First-principles data

ordered InSb0.5As0.5(100) surface (P-4m2), slab thickness = 20.4 Å by r2SCAN+D3(BJ) => calculated smallest direct gap 0.357 eV; vs expt.: InSb0.5As0.5 (alloy, zinc blende, F-43m): band gap = 0.11 eV (film, 5 K, magneto-infrared transmission)
ordered In0.5Ga0.5P0.5As0.5(010) surface (Cm), slab thickness = 8.2 Å by PBE => calculated smallest direct gap 1.297 eV
CdHgTe2 (R3m), (11-20) surface, 6.9 Å film by HSE06 => calculated smallest direct gap 1.748 eV
PbO (lead oxide) (Pmn2_1) by vdW-DF2 => calculated smallest direct gap 1.769 eV; vs expt.: PbO (P4/nmm): smallest direct gap = 2.84 eV (300 K, optical absorption)
diamond cubic Si (Fd-3m), (001) surface, 5.4 Å film, hydrogen-capped by WC => calculated smallest direct gap 1.932 eV; vs expt.: bulk Si (Fd-3m): smallest direct gap = 3.4 eV (298 K, at Γ)
galena (PbS) (Fm-3m), (001) surface, 11.8 Å film by LAK => calculated smallest direct gap 1.889 eV; vs expt.: bulk PbS (rocksalt, Fm-3m): smallest direct gap = 0.41 eV (300 K)
ordered In0.5Ga0.5S (Pmn2_1) by HSE06@PBE => calculated smallest direct gap 2.595 eV
ZrSnS4 (zirconium tin sulfide) (P2/m), two-dimensional structure, 2 layers thick by HSE06 => calculated smallest direct gap 1.797 eV
rutile-type O2Si(101) surface, slab thickness = 6.8 Å by HSE06@PBE => calculated smallest direct gap 6.371 eV; vs expt.: bulk O2Si (P42/mnm): optical gap = 8.75 eV (single crystal, 290 K, optical absorption threshold)
ordered Hf0.5Ti0.5O2(001) surface (P2/c), slab thickness = 10.2 Å by HSE06 => calculated smallest direct gap 3.666 eV
wurtzite AlSb(11-20) surface, slab thickness = 8.7 Å by HSE06@PBE => calculated smallest direct gap 1.944 eV; vs expt.: bulk AlSb (F-43m): smallest direct gap = 2.3 eV
RbGaF4 (rubidium gallium fluoride), thin (100)-oriented layer, thickness ≈ 7 Å, indices referred to the ordered cell, Br substituted for the outermost F by HSE06@PBE => calculated smallest direct gap 5.492 eV